First-principles data

CLYC (cesium lithium yttrium chloride) / HSE03 / computed direct band gap: 6.116 eV; vs measured: band gap 7.5 eV (estimate from optical spectroscopy)
Sn2Ge3S2Te3 (space group Cm, no. 8) / PBE0@PBE / computed direct band gap: 1.404 eV
Ti2SnPbO6 (space group P4/mmm, no. 123) / GW (G0W0 from PBE) / computed direct band gap: 2.236 eV
alpha-silicon nitride, +3.6% shear strain between [0001] and [1-100] / PBE0@PBE / computed direct band gap: 6.783 eV; vs measured: unstrained Si3N4 (P31c): optical gap 5.6 eV (powder, diffuse reflectance edge)